DFT results

With PET-OMat-S (machine-learned potential), we obtain for WO2Cl (P4/mmm) a volume of 18.8 Å³/atom.
Calculations on Sc3InAl2N6 (C2) (-2% uniaxial strain parallel to [001]) with PET-OMat-S (machine-learned potential) yield a volume of 10.7 Å³/atom.
Calculations on ordered Sn0.75Ge0.25O2 (C2/m) with PBEsol yield a volume of 11.5 Å³/atom.
Experiment gives unstrained PbTiO3 (I4/m) a volume of 14.65 Å³/atom (293 K, diffraction). With PET-OMat-S (machine-learned potential), we obtain for pre-perovskite PTO (under biaxial strain of +1.5% in the (001) plane) a volume of 15.7 Å³/atom.
Experiment gives ScAlO3 (Pnma) a volume of 9.30 Å³/atom (293 K, diffraction). With PBE, we obtain for ScAlO3 (R-3c) a volume of 9.7 Å³/atom.
With r²SCAN, we obtain for LaBiAl2O6 (P42/mcm) (at a pressure of 16 GPa) a volume of 10.1 Å³/atom.
When MnRh2Sn (Fm-3m) is measured, the volume is 15.20 Å³/atom (diffraction). Calculations on Heusler MnRh2Sn (Fm-3m) with PBEsol yield a volume of 14.9 Å³/atom.
With MS2, we obtain for KMgNdHg (F-43m) a volume of 32.0 Å³/atom.
Calculations on TiMo (Cmmm) with optB88-vdW yield a volume of 15.9 Å³/atom.
With PBE, we obtain for Pb2GeSi5 (Cmm2) (-0.8% uniaxial strain along [001]) a volume of 25.3 Å³/atom.
Calculations on Bi2Te2Se (R3m) (-1.6% uniaxial strain parallel to [1-100]) with PBE+D3(BJ) yield a volume of 31.5 Å³/atom.
Calculations on TiHfCSi (R3m) (at a pressure of 6 GPa) with PBE yield a volume of 13.9 Å³/atom.
In the lab, NiFe (P4/mmm) shows a volume of 11.49 Å³/atom (diffraction). With EAM (force field), we obtain for L10 NiFe (P4/mmm) a volume of 10.3 Å³/atom.
Experiment gives Fe (Fm-3m) a volume of 11.89 Å³/atom (diffraction). Calculations on austenite (iron) with LDA (remark: not the ground state; doubtful) yield a volume of 9.6 Å³/atom.
With PBE, we obtain for La2TiMoN4 (P-6m2) a volume of 13.0 Å³/atom.
Calculations on Ge2As2Te5 (P-3m1) with rev-vdW-DF2 yield a volume of 27.6 Å³/atom.
Calculations on CoVCrC2 (Pnnm) with PBE yield a volume of 8.7 Å³/atom.
Calculations on Ga6NAs5 (P3m1) with MACE-MPA-0+D3(BJ) (machine-learned potential) yield a volume of 21.0 Å³/atom.
Calculations on Zr6BSnSi (P-62c) with PET-OMat-S (machine-learned potential) yield a volume of 19.8 Å³/atom.
As measured, LuTaO4 (P2/c) at ambient pressure has a volume of 11.92 Å³/atom (diffraction). Calculations on lutetium tantalate (P-4m2) (at a pressure of 6 GPa) with PBE yield a volume of 11.0 Å³/atom.
With LDA, we obtain for WReS2Te2 (P-6m2) a volume of 19.9 Å³/atom.
With PET-MAD-S 1.6 (machine-learned potential), we obtain for Zr4Al2CN (P-3m1) a volume of 16.9 Å³/atom.
With PBE, we obtain for Sr2HfRuO6 (P4/mmm) (under biaxial strain of -1.6% in the (100) plane) a volume of 13.0 Å³/atom.
Calculations on W2TaN3 (P-6m2) with r²SCAN yield a volume of 10.4 Å³/atom.